DFT results

Within PET-OMat-S (machine-learned potential), tetragonal Fe6PbSi (P4/mmm) (remark: without LO-TO splitting) is found to have a highest zone-center phonon frequency of 317 cm-1. Within r²SCAN, CoMnO3 (R-3) (remark: without LO-TO splitting) is found to have a highest zone-center phonon frequency of 638 cm-1. Experiment gives unstrained BN (hexagonal, AA' stacking, P63/mmc) a highest zone-centre phonon of 1367 cm⁻¹ (infrared spectroscopy). Within GFN1-xTB (tight binding), orthorhombic BN (Fmm2) ([001], [010] shear strain component = +1.8%) (remark: without LO-TO splitting) is found to have a highest zone-center phonon frequency of 1255 cm-1. NiB4 (R-3m) (+2% biaxial strain in the (0001) plane) was studied in HSE06 (remark: without LO-TO splitting), where its highest zone-center phonon frequency equals 978 cm-1. hexagonal Mg2NiAl3 (P6_3/mmc) was studied in PBEsol (remark: without LO-TO splitting), where its highest zone-center phonon frequency equals 470 cm-1. Within r²SCAN, zinc-blende BeS (ε_[110] = -2%, uniaxial) (remark: without LO-TO splitting) is found to have a highest zone-center phonon frequency of 574 cm-1. trigonal NaInSe2 (P-3m1) (under biaxial strain of -1% in the (0001) plane) was studied in PBEsol (remark: without LO-TO splitting), where its highest zone-center phonon frequency equals 214 cm-1. Experimentally, unstrained Sb2Se3 (orthorhombic Pbnm, Pnma) has a highest zone-centre phonon of 213.3 cm⁻¹ (single crystal, Raman spectroscopy). orthorhombic Sb2Se3 (Pnma) (-2% biaxial strain in the (010) plane) was studied in rVV10 (remark: without LO-TO splitting), where its highest zone-center phonon frequency equals 203 cm-1. Within MACE-MPA-0 (machine-learned potential), cubic ZnV2N4 (Fd-3m) (remark: without LO-TO splitting) is found to have a highest zone-center phonon frequency of 555 cm-1. Within HSE06, tetragonal SrAuCuSi2 (I-4m2) (ε_[001] = -1.6%, uniaxial) (remark: without LO-TO splitting) is found to have a highest zone-center phonon frequency of 387 cm-1. Within r2SCAN+D3(BJ), monoclinic Li2BiSbSe4 (P2/m) (using the Li2BiSbS4 cell parameters) (remark: without LO-TO splitting) is found to have a highest zone-center phonon frequency of 306 cm-1. Within PBEsol, orthorhombic MgPt5 (Cmmm) (ε_[100] = -0.75%, uniaxial) (remark: without LO-TO splitting) is found to have a highest zone-center phonon frequency of 300 cm-1. Within PET-OMAD-S (machine-learned potential), monoclinic ordered Ga0.75Al0.25Sb0.75As0.25 (Cm) (remark: without LO-TO splitting) is found to have a highest zone-center phonon frequency of 330 cm-1. monoclinic BaCa2Pb3S6 (C2/m) was studied in r²SCAN (remark: without LO-TO splitting), where its highest zone-center phonon frequency equals 255 cm-1. tetragonal Na2LiTaS4 (P-42m) (ε_[100] = -1%, uniaxial) was studied in r²SCAN (remark: without LO-TO splitting), where its highest zone-center phonon frequency equals 444 cm-1. PdAl (P213) was studied in PET-MAD-S 1.6 (machine-learned potential) (remark: without LO-TO splitting), where its highest zone-center phonon frequency equals 322 cm-1.